Simulation summary

We ran r2SCAN meta-GGA on SrScSi4 in I-4m2 and found that its lattice parameter a is 4.272 Å, its length of lattice vector c is 13.24 Å, its density ρ is 3.367 g cm⁻³, its mean NN distance is 2.535 Å and its minimum nearest-neighbour distance is 2.216 Å. When indium replacing zinc in CsCl-type LaZn (substituted fraction x = 1/16) is calculated with DFT (PBEsol), the D(E) averaged from about 0.4 eV below to about 0.4 eV above E$_{F}$ is 0.923 states/eV per atom. We ran B3LYP+D3(BJ) on LaY3O6 in P3m1 and found that its computed largest eigenvalue gap in the neighborhood of the Fermi level is 5.953 eV and its computed E$_{gap}$ (HOMO-LUMO) is 5.953 eV. We ran r2SCAN+SOC on a (11-20)-oriented C1 N1 Nb1 W1 surface in P3m1, No. 156 (7.3 Å slab) and found that its D(E) averaged from about 0.2 eV below to about 0.2 eV above E$_{F}$ is 0.506 states/eV per atom. We ran HSE06@PBE on a freestanding sheet of Mo1 S5 Se1 W2 in Cm, No. 8 (1 monolayer) (remark: doubtful) and found that its E$_{vac}$ − E$_{VBM}$ is 5.94 eV. When a (100)-oriented Ag1 C2 Zn1 Zr1 surface in I-4m2, No. 119 (6.1 Å slab) is calculated with DFT (PBE), the work function Φ is 3.58 eV. We ran DFT (PBEsol) on CoCuAl2 in P4/mmm and found that its volume per atom is 12.1 A^3/atom. When a (100) slab of cassiterite (tin(IV) oxide) (12.0 Å slab) is calculated with HSE06@PBE, the electron affinity (EA) is 6.55 eV. As measured, SnO2 (P42/mnm) has an electron affinity of 4.8 eV. We ran DFT (PBEsol) on O substituting for N (next to 6 Mo) in Mo3CrN4 in P-6m2 (1 in 16) (remark: doubtful) and found that its D(E) averaged from about 0.4 eV below to about 0.4 eV above E$_{F}$ is 0.584 states/eV per atom. We ran mBJ on H4 K2 Na2 S3 Se1 in Cm, No. 8 and found that its hole eff. mass (directional harmonic avg.) is 1.520 m_0. We ran DFT (PBEsol) on a (11-20)-oriented Cu1 Nb1 O3 surface in R-3c, No. 167 (10.3 Å slab) and found that its mean NN distance is 1.879 Å, its slab thickness between the outermost nuclei is 10.25 Å and its minimum nearest-neighbour distance is 1.786 Å. We ran DFT (PBE) on Ge1 Pd1 Pt1 Si1 in Pm, No. 6 and found that its D(E) averaged from about 0.4 eV below to about 0.4 eV above E$_{F}$ is 0.288 states/eV per atom. We ran DFT (PBE) on a neutral vacancy on the oxygen sublattice (site 1 of 4) in BST 50/50 in P4mm, No. 99 (30-atom cell, μ$_{i}$ = μ$_{i}$(pure element)) and found that its formation enthalpy is 5.31 eV. We ran PBEsol+D3(BJ) on Nowotny–Juza lithium zinc phosphide and found that its electron band mass is 0.31 m_0. We ran r2SCAN meta-GGA on a neutral vacancy on the aluminum sublattice in Al1 Na1 Si1 in P4/nmm, No. 129 (periodic cell with 24 atoms) and found that its average outward relaxation of the first-neighbor shell around the defect is 0.011 Å and its largest displacement magnitude among host-lattice atoms is 0.079 Å. When a neutral Nb vacancy in Ta4NbC5 in R-3m (40-atom cell) is calculated with r2SCAN meta-GGA, the D(E) averaged from about 0.4 eV below to about 0.4 eV above E$_{F}$ is 0.282 states/eV per atom. When a freestanding sheet of Br4 Cd3 Cl2 in P-1, No. 2 (2L) is calculated with DFT-LDA (remark: doubtful), the hole eff. mass (directional harmonic avg.) is 1.544 m_0. When a freestanding sheet of magnesium titanium trioxide is calculated with WC, the E$_{vac}$ − E$_{VBM}$ is 5.19 eV. We ran HSE06 hybrid DFT on neutral antisite aluminum on the phosphorus sublattice (site 2 of 6) in Al1 Ga4 In1 P6 in P3m1, No. 156 (periodic cell with 36 atoms) (remark: doubtful: the moment doesn't fit the electron count, so bands are partly filled on this k-mesh) and found that its computed E$_{gap}$ (HOMO-LUMO) is 0.000 eV, its total spin moment m$_{s}$ of the cell is 1 Bohr magnetons and its largest local magnetic moment (spin contribution) is 0.091 Bohr magnetons. When orthorhombic ZnSb in Pbca is calculated with r2SCAN meta-GGA, the volume per atom is 24.4 A^3/atom. Measurements on it find a volume of 24.41 Å³/atom (diffraction). When a (001)-oriented magnesium metasilicate perovskite surface (4.8 Å slab) is calculated with HSE06@PBE, the computed minimum direct band gap is 5.313 eV. As measured, bulk MgSiO3 (enstatite, Pbca) has a band gap of 8.8 eV (300 K, normal-incidence specular reflectance). When Ag4 O3 S5 Si2 Zn2 in P1, No. 1 is calculated with WC (remark: doubtful: it includes the strain energy of another functional's geometry), the formation energy from the elements is -0.83 eV per atom. When the (001) surface of MnRuP2 in P21/m (12.0 Å film) is calculated with DFT (PBEsol) (remark: doubtful), the D(E) averaged from about 0.2 eV below to about 0.2 eV above E$_{F}$ is 0.862 states/eV per atom. We ran DFT (PBEsol) on Be2MgZn2O5 in Cm and found that its electron band mass is 0.35 m_0. We ran HSE06@PBE on neutral antisite gallium on the aluminum sublattice (site 2 of 2) in Al2 Ga1 N3 in Cmc2$_{1}$, No. 36 (periodic cell with 48 atoms) and found that its computed largest eigenvalue gap in the neighborhood of the Fermi level is 4.651 eV and its computed E$_{gap}$ (HOMO-LUMO) is 4.651 eV. Experimentally, Al2 Ga1 N3 (alloy, P63mc) has a band gap of 4.87 eV (film, optical transmittance and reflectance). When a neutral Mo vacancy in WMoO2S2 in P-6m2 (24-atom cell) is calculated with PBE+D3(BJ) (remark: doubtful: the average over energy may be far from the value at the Fermi level itself, and can even change the other way), the D(E) averaged from about 0.4 eV below to about 0.4 eV above E$_{F}$ is 0.120 states/eV per atom. When a (100)-oriented η2-AlCu surface (10.9 Å slab) is calculated with DFT (PBE), the surface formation energy is 1.52 J m-2. We ran WC on hafnium(IV) silicate in Cmmm, No. 65 and found that its computed largest eigenvalue gap in the neighborhood of the Fermi level is 1.748 eV and its computed E$_{gap}$ (HOMO-LUMO) is 1.748 eV. Experiment gives HfSiO4 (amorphous) a band gap of 6.0 eV. When a (010)-oriented C1 Ge1 O2 Pt2 surface in Pc, No. 7 (10.8 Å slab) is calculated with DFT (PBE) (remark: doubtful: it includes the strain energy of another functional's geometry), the surface formation energy is -0.13 J m-2. We ran r2SCAN meta-GGA on Se substituting for N (site 1 of 4) in In2AlN2As in Pm (25% Se) and found that its D(E) averaged from about 0.4 eV below to about 0.4 eV above E$_{F}$ is 0.175 states/eV per atom. We ran DFT-LDA on a (100)-oriented β-InGaO$_{3}$ surface (6.4 Å slab) (remark: doubtful: it includes the strain energy of another functional's geometry) and found that its surface formation energy is 0.70 J m-2. We ran DFT (PBE) on a (010)-oriented Co1 Ge1 Ni1 Si1 surface in Pmc2$_{1}$, No. 26 (11.6 Å slab) (remark: doubtful: it includes the strain energy of another functional's geometry) and found that its surface formation energy is 1.95 J m-2.